Computed values

WS2 [P6_3/mmc], nanosheet, 1 layer thick
functional: HSE06@PBE
computed band-gap energy: 2.46 eV
measured: WS2 (P63/mmc): optical gap 1.98 eV (nanostructure, 1 layer, room-temperature photoluminescence)

Janus SnSSe [P3m1], nanosheet, 1 layer thick
functional: HSE06@PBE
computed band-gap energy: 1.70 eV
measured: SnSSe (alloy, P-3m1): band gap 1.59 eV (nanostructure, diffuse reflectance)

CdZnGe2O6 [R3]
functional: PBE0@PBE
computed band-gap energy: 4.01 eV

In2Al2BAs5 [Cm], (010) surface, 6.0 Å film
functional: LDA
computed band-gap energy: 0.25 eV